Calculated properties

Formula; Symmetry; measured; Functional; Remark; Volume [Å³/atom]
FeMn; Cmmm; -; GGA-PBEsol; doubtful; 10.4
TaPt3; Fm-3m; TaPt3 (Pmmn): volume 15.39 Å³/atom (diffraction); EAM (force field); -; 16.8